Ru$_{2}$PtAl$_{3}$ (Cmmm), at 4.5 GPa / PBEsol (remark: without LO-TO splitting) / highest zone-center phonon: 364 cm⁻¹
2H-WSe2 (P63/mmc), +3% shear strain between [11-20] and [0001] / rVV10 (remark: without LO-TO splitting) / highest zone-center phonon: 290 cm⁻¹; vs experiment: unstrained WSe2 (P63/mmc): highest zone-centre phonon 310 cm⁻¹ (resonant Raman scattering)
Cu2InBS4 (I-4) / LDA / formation energy: -0.52 eV per atom
BaPb$_{2}$F$_{6}$ (Immm) / PBEsol / elastic Debye temperature: 238.1 K
Sr2CdC3N6 (C2/m) / TASK / hole mass (harmonic mean over directions): 1.353 m_e
ordered In$_{0.75}$Ga$_{0.25}$As (Pmm2) / LDA (remark: without LO-TO splitting) / highest zone-center phonon: 250 cm⁻¹
ordered Sc$_{0.25}$Ga$_{0.25}$Al$_{0.5}$N (P4mm) / PET-MAD-S 1.6 (machine-learned potential) / lowest optical phonon at the zone centre (negative if imaginary): 151.4 cm⁻¹ / mean lattice thermal conductivity at 300 K: 7.018 W/(m K) / lattice thermal conductivity across the c axis at 300 K: 7.250 W/(m K) / lattice thermal conductivity along the c axis at 300 K: 6.554 W/(m K) / mean lattice thermal conductivity at 300 K with a single isotope of each element: 7.029 W/(m K)
BaGa (R$\bar{3}$m), +1.5% uniaxial strain along [11-20] / PET-OMat-S (machine-learned potential) / energy relative to the unstrained cell: 1.156 meV/atom / uniaxial stress, positive in tension: 0.574 GPa